Calculated properties

## half-Heusler TiIrAs
PBEsol results
volume per atom: 16.9 Å3/atom

## Mg2Pd2Pt4B (space group I4/mmm)
PET-OMat-S (machine-learned potential) results
volume per atom: 14.9 Å3/atom

## rhombohedral AuGaS2 (space group R-3m, rhombohedral)
PBEsol results
volume per atom: 19.8 Å3/atom

## orthorhombic C2N2H5Cl (space group Cmc2_1, orthorhombic)
rVV10 results
volume per atom: 10.8 Å3/atom

## rhombohedral YI3 (space group R-3, rhombohedral)
SCAN+rVV10 results
volume per atom: 42.5 Å3/atom
expt.: volume = 42.23 Å³/atom (293 K, diffraction)

## tetragonal PrAsO4 (space group I4_1/a, tetragonal)
r²SCAN results
volume per atom: 12.8 Å3/atom

## monoclinic Mg2InRu3Co6C3 (space group C2/m, monoclinic)
PET-OMat-S (machine-learned potential) results
volume per atom: 11.8 Å3/atom

## LaRhSn (space group P-62m)
PBEsol results
volume per atom: 22.3 Å3/atom

## tetragonal NdCoSb2 (space group P4/nmm, tetragonal)
PBEsol results
volume per atom: 22.3 Å3/atom

## tetragonal Zr2AuAg (space group P4mm, tetragonal)
PET-OMAD-S (machine-learned potential) results
volume per atom: 19.3 Å3/atom

## Zr3S2Se3Te (space group Cm)
HSE06+D3 results
volume per atom: 26.3 Å3/atom

## tetragonal Ta2RuNiSn2 (space group I-42d, tetragonal)
HSE12s results
volume per atom: 18.4 Å3/atom

## hexagonal Tl3AsO4 (space group P6_3, hexagonal)
HSE06 results
volume per atom: 23.7 Å3/atom

## tetragonal AgBiF4 (space group P4/mmm, tetragonal)
HSE06 results
volume per atom: 15.5 Å3/atom

## orthorhombic Ti4SiC2S (space group Amm2, orthorhombic)
PBEsol results
volume per atom: 12.4 Å3/atom

## orthorhombic NiSi (space group Pmmn, orthorhombic)
PET-OMat-S (machine-learned potential) results
volume per atom: 11.6 Å3/atom
expt.: NiSi (Pnma): volume = 12.10 Å³/atom (diffraction)

## orthorhombic SrCaMgP2 (space group Cmc2_1, orthorhombic)
PBEsol results
volume per atom: 24.2 Å3/atom

## monoclinic SnGe2Te6 (space group C2/c, monoclinic)
PBEsol results
volume per atom: 30.8 Å3/atom

## tetragonal Rb2CdSnTe4 (space group I-42m, tetragonal)
r²SCAN results
volume per atom: 37.4 Å3/atom

## monoclinic Cu4SnSiSe2Te4 (space group Cm, monoclinic)
r²SCAN results
volume per atom: 25.5 Å3/atom

## tetragonal HfAuAg (space group P4/nmm, tetragonal)
PBEsol results
volume per atom: 18.2 Å3/atom

## orthorhombic La2SnO5 (space group Pbam, orthorhombic)
MACE-MPA-0 (machine-learned potential) results
volume per atom: 13.9 Å3/atom

## tetragonal Fe8Pt (space group I4/mmm, tetragonal)
r²SCAN results
volume per atom: 12.2 Å3/atom

## triclinic AuAg2In4 (space group P-1, triclinic)
MACE-MPA-0 (machine-learned potential) results
volume per atom: 23.4 Å3/atom

## cubic MnCdAl4O8 (space group F-43m, cubic)
HSE06 results
volume per atom: 10.2 Å3/atom

## rhombohedral Sc5AgSe6S2 (space group R3m, rhombohedral)
PBEsol results
volume per atom: 23.7 Å3/atom

## orthorhombic Zr2Ti3C4N (space group Immm, orthorhombic)
PBEsol results
volume per atom: 10.9 Å3/atom

## tetragonal TaNbS4 (space group I4_1md, tetragonal)
PET-OMAD-S (machine-learned potential) results
volume per atom: 19.6 Å3/atom

## triclinic CuAgGeS3 (space group P1, triclinic)
PBEsol results
volume per atom: 19.7 Å3/atom

## tetragonal Ba2CrO3F (space group P4/nmm, tetragonal)
PBEsol results
volume per atom: 15.2 Å3/atom

## orthorhombic Cs2PdTeSe (space group Pmc2_1, orthorhombic)
vdW-DF3-opt1 results
volume per atom: 33.9 Å3/atom

## rhombohedral Ba2Au3 (space group R-3m, rhombohedral)
r2SCAN+SOC results
volume per atom: 31.8 Å3/atom